DFT results

Sb₂BrClF₄ (space group Pm) by HSE06 with spin-orbit coupling → uniaxial spin fraction at the CB edge (HSE06) 91 %, conduction-band-edge spin splitting calculated with HSE06 57 meV, bandgap calculated using HSE06 with SOC 4.84 eV, HSE06 spin splitting at the valence band maximum 79 meV, α_R (CBM, HSE06) 0.59 eV Å, HSE06 overall share of conduction-band-edge spins along a single axis 91 %
Cs₂PbGeBr₆ (space group P4mm) by HSE06 with spin-orbit coupling → uniaxial spin fraction at the CB edge (HSE06) 51 %, conduction-band-edge spin splitting calculated with HSE06 0.000 meV, bandgap calculated using HSE06 with SOC 0.84 eV, uniaxial share of the spin texture around the valence band maximum, calculated with HSE06 50 %, HSE06 spin splitting at the valence band maximum 0.000 meV, α_R (CBM, HSE06) 0.20 eV Å
rhombohedral perovskite caesium germanium iodide by HSE06 with spin-orbit coupling → uniaxial spin fraction at the CB edge (HSE06) 50 %, conduction-band-edge spin splitting calculated with HSE06 46 meV, bandgap calculated using HSE06 with SOC 0.99 eV, uniaxial share of the spin texture around the valence band maximum, calculated with HSE06 50 %, HSE06 spin splitting at the valence band maximum 0.000 meV, α_R (CBM, HSE06) 0.93 eV Å; vs measured: band gap = 1.6 eV
SbPoCl (space group P6₃mc) by HSE06 with spin-orbit coupling → uniaxial spin fraction at the CB edge (HSE06) 53 %, conduction-band-edge spin splitting calculated with HSE06 0.000 meV, bandgap calculated using HSE06 with SOC 0.07 eV, uniaxial share of the spin texture around the valence band maximum, calculated with HSE06 50 %, HSE06 spin splitting at the valence band maximum 60 meV, α_R (CBM, HSE06) 0.06 eV Å
AgPbSeI (space group P3m1) by HSE06 with spin-orbit coupling → uniaxial spin fraction at the CB edge (HSE06) 50 %, conduction-band-edge spin splitting calculated with HSE06 333 meV, bandgap calculated using HSE06 with SOC 1.18 eV, HSE06 spin splitting at the valence band maximum 107 meV, α_R (CBM, HSE06) 2.58 eV Å, HSE06 overall share of conduction-band-edge spins along a single axis 50 %
TlGeI₂Cl (space group Cm) by HSE06 with spin-orbit coupling → uniaxial spin fraction at the CB edge (HSE06) 99 %, conduction-band-edge spin splitting calculated with HSE06 47 meV, bandgap calculated using HSE06 with SOC 0.95 eV, uniaxial share of the spin texture around the valence band maximum, calculated with HSE06 54 %, HSE06 spin splitting at the valence band maximum 1 meV, α_R (CBM, HSE06) 1.48 eV Å
In₃Se₃Cl (space group P3m1) by HSE06 with spin-orbit coupling → uniaxial spin fraction at the CB edge (HSE06) 50 %, conduction-band-edge spin splitting calculated with HSE06 0.000 meV, bandgap calculated using HSE06 with SOC 1.18 eV, HSE06 spin splitting at the valence band maximum 40 meV, α_R (CBM, HSE06) 0.12 eV Å, HSE06 overall share of conduction-band-edge spins along a single axis 50 %
TlBiO2 (space group P4mm) by HSE06 with spin-orbit coupling → uniaxial spin fraction at the CB edge (HSE06) 50 %, conduction-band-edge spin splitting calculated with HSE06 456 meV, bandgap calculated using HSE06 with SOC 2.27 eV, HSE06 spin splitting at the valence band maximum 26 meV, α_R (CBM, HSE06) 1.55 eV Å, HSE06 overall share of conduction-band-edge spins along a single axis 50 %
TlGe3TeBr5 (space group P3m1) by HSE06 with spin-orbit coupling → uniaxial spin fraction at the CB edge (HSE06) 50 %, conduction-band-edge spin splitting calculated with HSE06 0.000 meV, bandgap calculated using HSE06 with SOC 0.46 eV, HSE06 spin splitting at the valence band maximum 201 meV, α_R (CBM, HSE06) 0.12 eV Å, HSE06 overall share of conduction-band-edge spins along a single axis 50 %
PbTeI₆ (space group R3) by HSE06 with spin-orbit coupling → uniaxial spin fraction at the CB edge (HSE06) 73 %, conduction-band-edge spin splitting calculated with HSE06 34 meV, bandgap calculated using HSE06 with SOC 1.65 eV, HSE06 spin splitting at the valence band maximum 119 meV, α_R (CBM, HSE06) 0.18 eV Å, HSE06 overall share of conduction-band-edge spins along a single axis 40 %
Ag₂Ga₂TeSe₃ (space group C2) by HSE06 with spin-orbit coupling → uniaxial spin fraction at the CB edge (HSE06) 68 %, conduction-band-edge spin splitting calculated with HSE06 0.000 meV, bandgap calculated using HSE06 with SOC 1.38 eV, uniaxial share of the spin texture around the valence band maximum, calculated with HSE06 80 %, HSE06 overall share of conduction-band-edge spins along a single axis 68 %, offset of the smallest direct gap above the band gap from the HSE06 hybrid functional with spin-orbit interaction 0.01 eV
Cd₃PI₂Br (space group Pm) by HSE06 with spin-orbit coupling → uniaxial spin fraction at the CB edge (HSE06) 71 %, conduction-band-edge spin splitting calculated with HSE06 4 meV, bandgap calculated using HSE06 with SOC 2.10 eV, uniaxial share of the spin texture around the valence band maximum, calculated with HSE06 88 %, HSE06 spin splitting at the valence band maximum 0.000 meV, α_R (CBM, HSE06) 0.24 eV Å
BaSnSb2Te5 (space group P3m1) by HSE06 with spin-orbit coupling → uniaxial spin fraction at the CB edge (HSE06) 50 %, conduction-band-edge spin splitting calculated with HSE06 106 meV, bandgap calculated using HSE06 with SOC 0.20 eV, uniaxial share of the spin texture around the valence band maximum, calculated with HSE06 50 %, HSE06 spin splitting at the valence band maximum 64 meV, α_R (CBM, HSE06) 3.17 eV Å